Calculated properties

MnPt7 (space group Fm-3m) by r2SCAN meta-GGA → formation energy -0.27 eV per atom
orthorhombic MgSiN2 (space group Pna21) by HSE06 hybrid DFT → theoretical least direct gap 6.00 eV, density 3.16 g/cm³, energy above competing phases -182 meV/atom; vs experiment: density = 3140 kg/m³, or 3.14 g/cm³ (ceramic, 300 K); MgSiN2 (Pna21): smallest direct gap = 6.35 eV (film, optical transmittance)